First-principles data

Pb2SeTe (P-4m2, #115) by hybrid DFT (HSE06) → calculated smallest valence-to-conduction band gap at the same k-point 1.040 eV [experimental value: PbSe0.5Te0.5 (alloy, Fm-3m): band gap = 0.3 eV (300 K, optical gap)]
LuScAl2O6 (Imm2, #44) by DFT-PBEsol → mass density 6.324 g cm⁻³, average distance from each atom to its closest neighbor 1.931 Å, lattice parameter a 5.148 Å, unit-cell parameter b 7.396 Å, unit-cell parameter c 5.101 Å, mean distance d_avg of the 5 nearest atoms from the Lu site 2.232 Å
CoCu (P-6m2, #187), uniaxial strain ∥ [11-20]: +1.6% by DFT-PBEsol (remark: doubtful) → average lateral strain -0.507 %
Co3Pt (Pm-3m), at 10 GPa by EAM (force field) → V/N 11.3 A^3/atom
HfNb3N4 (P-6m2, #187) by PET-OMAD-S (machine-learned potential) → modulus of rigidity (Hill average) 152.1 GPa, Young's modulus E in the Hill approximation 385.8 GPa, elastic tensor component C11 477.7 GPa, elastic tensor component C12 177.1 GPa, elastic tensor component C13 176.8 GPa, elastic tensor component C33 484.9 GPa
MnI2 (manganese diiodide), atomically thin sheet by PBE+D2 (remark: not the ground state) → ionization potential 5.28 eV
PtNiCuAl3 (P3m1, #156) by MACE-MPA-0 (machine-learned potential) → elastic tensor component C44 34.08 GPa, isotropic Poisson ratio (VRH) 0.400, polycrystalline longitudinal sound velocity 4.957 km/s, polycrystalline shear wave velocity 2.025 km/s, Debye temperature from elastic constants 288.6 K
GeTi3O8 (P312, #149), uniaxial strain ∥ [0001]: -4.5% by DFT (LDA) → calculated band gap 3.60 eV
W2Mo2S7Se (Cm, #8), +2.4% (100) biaxial strain, out-of-plane dimension fixed by PBE+D3(BJ) → average distance from each atom to its closest neighbor 2.430 Å, shortest S–neighbor distance in the first coordination shell 2.409 Å, longest S bond length in the first coordination shell 2.429 Å
GaAlB3N5 (R3m) by DFT-PBEsol → conduction-band effective mass 0.44 mₑ
Ti2VMoN2 (Imm2), +1% uniaxial strain along [010] by DFT (r2SCAN) → electronic density of states near the Fermi level (within about 0.2 eV) 0.637 states/eV per atom, strain energy 1.234 meV atom⁻¹, tension-positive uniaxial stress 3.484 GPa
vacancy-ordered double perovskite cesium hexachlorotellurate (Fm-3m, #225), -1% equibiaxial strain in (001) by PET-MAD-S 1.6+D3(BJ) (machine-learned potential) → V/N 31.0 A^3/atom [experimental value: unstrained Cs2TeCl6 (Fm-3m): volume = 31.69 Å³/atom (diffraction)]
wurtzite GeC (P63mc), at 3 GPa by DFT-PBEsol → V/N 11.7 A^3/atom
Sc2InN3 (Immm, #71) by DFT-PBE → static dielectric constant ε0 49.1
Y2GeSiO7 (Cm, #8) by DFT (r2SCAN) → calculated smallest valence-to-conduction band gap at the same k-point 4.991 eV
AlGa3O6 (Cm), +2% biaxial strain in the (010) plane by GW (G0W0 from PBE) → calculated smallest valence-to-conduction band gap at the same k-point 4.553 eV [experimental value: Al0.5Ga1.5O3 (alloy, monoclinic beta, C2/m): band gap = 5.15 eV (film, XPS energy loss onset)]